Simulation summary

(100)-oriented Si₂CGe surface (P4̄m2), 15.6 Å film
functional: PBEsol
near-Fermi-level density of states (DOS, window half-width ≈ 0.2 eV): 0.110 states/eV per atom

(100)-oriented Ag₂NiSn surface (P4/nmm), 4.2 Å film
functional: PBEsol
remark: doubtful
near-Fermi-level density of states (DOS, window half-width ≈ 0.2 eV): 0.634 states/eV per atom

hcp Au (P63/mmc), (0001) surface, 7.2 Å film
functional: PBE
near-Fermi-level density of states (DOS, window half-width ≈ 0.2 eV): 0.324 states/eV per atom

Ta2WMo2 (Fmmm), (010) surface, 9.1 Å film
functional: PBEsol
near-Fermi-level density of states (DOS, window half-width ≈ 0.2 eV): 0.794 states/eV per atom

(110)-oriented VAu₄ surface (I4/m), 4.5 Å film
functional: PBEsol
near-Fermi-level density of states (DOS, window half-width ≈ 0.2 eV): 0.885 states/eV per atom
near-EF spin polarization: 66.47 %
maximum site-projected spin moment: 1.898 Bohr magnetons

PdZn, (101) film, about 9 Å thick
functional: LDA
near-Fermi-level density of states (DOS, window half-width ≈ 0.2 eV): 0.317 states/eV per atom

(100)-oriented MoReNi₄ surface (C2/m), 7.6 Å film
functional: PBEsol
near-Fermi-level density of states (DOS, window half-width ≈ 0.2 eV): 1.098 states/eV per atom

PtTe₂ (P3̄m1)
functional: PBE
near-Fermi-level density of states (DOS, window half-width ≈ 0.2 eV): 0.422 states/eV per atom

(010)-oriented PdNiGe₂ surface (Pmc2₁), 6.0 Å film
functional: optB88-vdW
near-Fermi-level density of states (DOS, window half-width ≈ 0.2 eV): 0.574 states/eV per atom

(001)-oriented Pd₃B surface (Pnma), 4.8 Å film
functional: PBE
near-Fermi-level density of states (DOS, window half-width ≈ 0.2 eV): 0.354 states/eV per atom

InGaBAs₃ (P3m1)
functional: r2SCAN
near-Fermi-level density of states (DOS, window half-width ≈ 0.2 eV): 0.036 states/eV per atom

CuAl₄, (001)-oriented film, about 12 Å thick ({311} on the underlying cubic axes), with In for the outermost Al
functional: PBE
near-Fermi-level density of states (DOS, window half-width ≈ 0.2 eV): 0.461 states/eV per atom

(100)-oriented CoCu₂ surface (C2/m), 6.1 Å film
functional: RPBE
near-Fermi-level density of states (DOS, window half-width ≈ 0.2 eV): 0.987 states/eV per atom
near-EF spin polarization: -66.34 %
maximum site-projected spin moment: 1.551 Bohr magnetons

1T-TiSe₂, isolated sheet, 5 layers
functional: PBEsol
near-Fermi-level density of states (DOS, window half-width ≈ 0.2 eV): 0.319 states/eV per atom

(112̄0)-oriented SnSi₄C₃Ge₂ surface (P3m1), 5.2 Å film
functional: PBEsol
near-Fermi-level density of states (DOS, window half-width ≈ 0.2 eV): 0.280 states/eV per atom

1T-FeCl2 (P-3m1), sheet, 4 layers
functional: LDA
near-Fermi-level density of states (DOS, window half-width ≈ 0.2 eV): 0.938 states/eV per atom
near-EF spin polarization: -100 %
maximum site-projected spin moment: 3.378 Bohr magnetons

(010)-oriented Ta₂VC₃ surface (Immm), 8.7 Å film
functional: PBEsol
remark: doubtful
near-Fermi-level density of states (DOS, window half-width ≈ 0.2 eV): 0.382 states/eV per atom

BiPd (P6₃/mmc)
functional: PBE
near-Fermi-level density of states (DOS, window half-width ≈ 0.2 eV): 0.492 states/eV per atom
mean Fermi speed: 8.468 10⁵ m/s

AlBAs2 (C2/m), (110) surface, 10.5 Å film
functional: LDA
near-Fermi-level density of states (DOS, window half-width ≈ 0.2 eV): 0.326 states/eV per atom

Ru3Ga (P63/mmc), (0001) surface, 4.3 Å film
functional: PBE
near-Fermi-level density of states (DOS, window half-width ≈ 0.2 eV): 1.142 states/eV per atom

fct CoPt
functional: PBE
near-Fermi-level density of states (DOS, window half-width ≈ 0.2 eV): 1.094 states/eV per atom
mean Fermi speed: 3.856 10⁵ m/s
near-EF spin polarization: -64.28 %
maximum site-projected spin moment: 1.861 Bohr magnetons
observed: ordered moment = 1.7 μB (for Co, on a powder)

Y2AlSi2 (Immm), (100) surface, 10.2 Å film
functional: PBEsol
near-Fermi-level density of states (DOS, window half-width ≈ 0.2 eV): 0.628 states/eV per atom

(100)-oriented SrCu₂O₃ surface (Pmmn), 5.9 Å film
functional: AM05
near-Fermi-level density of states (DOS, window half-width ≈ 0.2 eV): 0.570 states/eV per atom

(100)-oriented AgAl₅ surface (C2/m), 21.0 Å film
functional: optB86b-vdW
remark: doubtful
near-Fermi-level density of states (DOS, window half-width ≈ 0.2 eV): 0.383 states/eV per atom

(0001)-oriented Ag surface (R3̄m), 4.9 Å film
functional: PBE
remark: doubtful
near-Fermi-level density of states (DOS, window half-width ≈ 0.2 eV): 0.303 states/eV per atom

RuNi (R3̄m)
functional: LDA
near-Fermi-level density of states (DOS, window half-width ≈ 0.2 eV): 1.398 states/eV per atom
mean Fermi speed: 3.546 10⁵ m/s

TiTaRu2 (P4/mmm)
functional: AM05
near-Fermi-level density of states (DOS, window half-width ≈ 0.2 eV): 0.769 states/eV per atom
mean Fermi speed: 3.183 10⁵ m/s

W2GeSi (P-6m2), (11-20) surface, 6.3 Å film
functional: r2SCAN
near-Fermi-level density of states (DOS, window half-width ≈ 0.2 eV): 0.344 states/eV per atom

RuCuAl₄ (I422)
functional: rev-vdW-DF2
near-Fermi-level density of states (DOS, window half-width ≈ 0.2 eV): 0.491 states/eV per atom

(010)-oriented CrFeB₂ surface (Pmc2₁), 8.1 Å film
functional: PBEsol
near-Fermi-level density of states (DOS, window half-width ≈ 0.2 eV): 0.685 states/eV per atom
near-EF spin polarization: 23.32 %
maximum site-projected spin moment: 1.503 Bohr magnetons

(001)-oriented rocksalt ZrN surface (Fm3̄m), 15.9 Å film
functional: PBE
near-Fermi-level density of states (DOS, window half-width ≈ 0.2 eV): 0.329 states/eV per atom

CoNiSi4 (R-3m), (11-20) surface, 7.6 Å film
functional: PBEsol
remark: doubtful
near-Fermi-level density of states (DOS, window half-width ≈ 0.2 eV): 0.398 states/eV per atom